Computed values

Q: What does r²SCAN give for monoclinic Hf-Ag compound HfAg5 in No. 12?
A: The hyperbolic spectral bandwidth Δ(ħω) is 0.00 eV and the mean interband ε″ (800–2500 nm) is 27.

Q: What does r2SCAN+rVV10 give for C24H20BNa in I-42m?
A: The average Bader charge of Na is 0.91 e, the average Bader charge of B is 1.99 e, the average Bader charge of C is -0.15 e and the average Bader charge of H is 0.04 e.

Task: estimate the r²SCAN result for rhombohedral Na2Ca3Ta2O9 (sodium calcium tantalum oxide) in No. 155.
Answer: volume per atom 14 A^3/atom
When it is measured, the volume is 13.77 Å³/atom (293 K, diffraction).

Q: What does r²SCAN give for Ni2Al in Pnma?
A: The real part of the dielectric function at 633 nm is -6.0 and the imaginary part of the dielectric function at 633 nm is 13.

Q: What does r2SCAN shifted to the HSE06 gap give for LiGaOS in Pmc21?
A: The static refractive index n(0) is 1.97, the high-frequency dielectric constant is 3.89, the 589 nm refractive index is 2.02, the optical anisotropy Δn in the long-wavelength limit is 0.126, the birefringence Δn at 589 nm is 0.145 and the Abbe coefficient is 28.

Task: estimate the r²SCAN result for Na2Ca(SO4)2 in C2/c.
Answer: formation energy -2.2 eV/atom

Task: estimate the r²SCAN result for orthorhombic Y-Au-Ga compound YAuGa in No. 44 (remark: metallic, and in good metals electrons carry most of the heat).
Answer: B/G 1.83, longitudinal acoustic velocity 4.25 km s⁻¹, shear sound velocity 2.39 km s⁻¹, mean sound speed 2.66 km s⁻¹, Debye temperature 289 K and glass limit of κ_lat 0.67 W m-1 K-1

Task: estimate the r²SCAN result for CuTi2S4 in C2/m.
Answer: volume per atom 17 A^3/atom
When CuTi2S4 (Fd-3m) is measured, the volume is 17.89 Å³/atom (293 K, diffraction).

Q: What does r²SCAN give for trigonal BaPaTaO6 (barium protactinium tantalum oxide) in No. 163?
A: The mean Ba Bader volume is 26.4 Å³, the mean Pa Bader volume is 16.4 Å³, the mean Ta Bader volume is 9.2 Å³ and the mean O Bader volume is 17.1 Å³.

Q: What does r²SCAN give for hexagonal Hf2TaAlB8 (hafnium tantalum aluminum boride) in No. 191?
A: The L* is 78, the CIELAB a* is 0.00, the CIELAB b* is 1 and the chroma (C*ab) is 1.

Q: What does r²SCAN give for Co6NiPt in C2/m?
A: The shear elastic modulus is 89.8 GPa, the Young's modulus (Y) is 236 GPa, the Poisson coefficient is 0.31, the crystal density is 11 g/cc, the bulk modulus is 212 GPa and the universal anisotropy index (5G_V/GR + KV/KR − 6) is 2.1.

Q: What does r2SCAN+U give for trigonal NaBaCrF6 (sodium barium chromium fluoride) in No. 149?
A: The Vzz(Na) is 0.75 ×10²¹ V/m², the asymmetry parameter of the electric field gradient at Na is 0.00, the size of the Na NMR quadrupolar coupling CQ is 1.88 MHz, the highest pure quadrupole resonance frequency of sodium is 0.940 MHz, the Vzz(Ba) is -5.38 ×10²¹ V/m² and the asymmetry parameter of the electric field gradient at Ba is 0.00.

Task: estimate the r²SCAN result for orthorhombic Mg-Ag-Al compound Mg8Ag2Al in No. 44.
Answer: σ_abs/V for a small spherical nanoparticle in water at λ = 400–700 nm 7.6 μm²/μm³ and σ_abs/V for a small spherical nanoparticle in water at λ = 700–1350 nm 2.3 μm²/μm³

Q: What does r²SCAN give for orthorhombic Ni-Pd-Al compound NiPd4Al in No. 65?
A: The mean Ni Bader volume is 10.8 Å³, the mean Pd Bader volume is 16.7 Å³ and the mean Al Bader volume is 5.6 Å³.

Q: What does r2SCAN+rVV10 give for trigonal Pb2Bi2Te4S in No. 164?
A: The B/G is 1.66, the longitudinal acoustic velocity is 2.86 km s⁻¹, the shear sound velocity is 1.65 km s⁻¹, the mean sound speed is 1.83 km s⁻¹, the Debye temperature is 170 K and the glass limit of κ_lat is 0.33 W m-1 K-1.

Task: estimate the r2SCAN+rVV10 result for monoclinic Nb2Se3 (niobium selenide) in No. 11.
Answer: niobium 4d occupation number per atom 4.2, EF-referenced center of mass of the occupied Nb 4d partial DOS -2.75 eV, selenium 4p occupation number per atom 4.3 and EF-referenced center of mass of the occupied Se 4p partial DOS -3.60 eV

Task: estimate the r2SCAN+rVV10 shifted to the HSE06 gap result for triclinic Cs2LiNbS4 (cesium lithium niobium sulfide) in No. 2.
Answer: RI (λ = 589 nm, close to the ac-plane normal) 2.18, n(589 nm) at 36° from c 2.22 and principal refractive index at 589 nm (39° from a) 2.25

Q: What does r²SCAN give for tetragonal Ca-Ir-Sn compound CaIrSn in No. 129?
A: The real part of the dielectric function at 633 nm is 2.0 and the imaginary part of the dielectric function at 633 nm is 17.

Task: estimate the r2SCAN+rVV10 result for triclinic Ag2AlTeSe4 in No. 1.
Answer: formation energy -0.3 eV/atom

Q: What does r²SCAN give for rhombohedral Li4PaHf3S8 (lithium protactinium hafnium sulfide) in No. 166?
A: The N(EF) is 0.29 per eV per atom.

Task: estimate the r²SCAN result for FeCo7Ni2 in P-1.
Answer: Vzz(Fe) 1.47 ×10²¹ V/m², asymmetry parameter of the electric field gradient at Fe 0.77, Vzz(Ni) -1.24 ×10²¹ V/m², asymmetry parameter of the electric field gradient at Ni 0.28, size of the Ni NMR quadrupolar coupling CQ 4.84 MHz and highest pure quadrupole resonance frequency of nickel 2.45 MHz

Q: What does r²SCAN give for Zr2NiPdAu2In2 in P-4m2?
A: The unscreened free-electron (Drude) plasma energy is 4.63 eV, the lowest principal unscreened plasma frequency is 4.48 eV, the lowest plasmon energy is 12.90 eV, the solar absorptivity of the opaque material is 47 %, the visible light transmittance of a 10 nm film is 30 % and the hyperbolic spectral bandwidth Δ(ħω) is 0.00 eV.

Q: What does r²SCAN give for monoclinic Ca-Ga-Sn compound Ca3Ga2Sn2 in No. 12?
A: The Ca 3d partial density of states at the Fermi level per eV per Ca atom is 0.26, the Ga 4s partial density of states at the Fermi level per eV per Ga atom is 0.016, the Ga 4p partial density of states at the Fermi level per eV per Ga atom is 0.29, the Sn 5s partial density of states at the Fermi level per eV per Sn atom is 0.020 and the Sn 5p partial density of states at the Fermi level per eV per Sn atom is 0.29.

Task: estimate the r²SCAN result for hexagonal U-Pd-Sn compound UPdSn in No. 194.
Answer: bulk modulus 111 GPa